C10H10Cl2N2Si [P-1] by r²SCAN+rVV10 -> V/N 10.7 Å^3/atom
BaCaMg2 [P4/mmm] by DFT-r2SCAN -> V/N 36.4 Å^3/atom
Sr2GdBiO6 [P21/c] by DFT-r2SCAN -> V/N 15.1 Å^3/atom
K2MgHgI6 [P1] by r²SCAN+rVV10 -> V/N 42.8 Å^3/atom
ThV4O12 [I41/acd] by DFT-r2SCAN -> V/N 15.8 Å^3/atom
Hf3PSe3 [I4132] by DFT-r2SCAN -> V/N 21.2 Å^3/atom
CaPd2In5 [Immm] by DFT-r2SCAN -> V/N 22.9 Å^3/atom
Rb3Ca2Br3Cl4 [Immm] by r²SCAN+rVV10 -> V/N 34.1 Å^3/atom
C9H13Cl2N3O [P-1] by r²SCAN+rVV10 -> V/N 9.5 Å^3/atom
Ga2TeSeS [Cc] by r²SCAN+rVV10 -> V/N 26.1 Å^3/atom
HgCrPoO6 [C2/c] by DFT-r2SCAN -> V/N 14.8 Å^3/atom
RbCeMnO4 [Imma] by r²SCAN+U -> V/N 16.0 Å^3/atom
Fr2TaAt6 [I4/mmm] by r²SCAN+rVV10 -> V/N 46.1 Å^3/atom
Fr4O5At [I4] by r²SCAN+rVV10 -> V/N 25.4 Å^3/atom
YScPt2Sb2 [Pm] by DFT-r2SCAN -> V/N 22.6 Å^3/atom
Sc4NbRh5 [P4/mmm] by DFT-r2SCAN -> V/N 16.4 Å^3/atom
AlSnSe [R-3m] by r²SCAN+rVV10 -> V/N 28.1 Å^3/atom
Sc3WO7 [C2221] by r²SCAN+U -> V/N 11.4 Å^3/atom
SrZrO3 [P4mm] by DFT-r2SCAN -> V/N 14.3 Å^3/atom [observed: SrZrO3 (Pnma): volume 13.79 Å³/atom (diffraction)]
Mg6CoGa2 [Imm2] by DFT-r2SCAN -> V/N 18.6 Å^3/atom
Ba2CeCu2Se5 [C2/m] by r²SCAN+rVV10 -> V/N 25.9 Å^3/atom
C9H11ClN6O2 [P21] by r²SCAN+rVV10 -> V/N 9.6 Å^3/atom
Tl2PaCl6 [P21/c] by r²SCAN+rVV10 -> V/N 30.3 Å^3/atom
CrWF6 [R-3] by r²SCAN+U -> V/N 12.9 Å^3/atom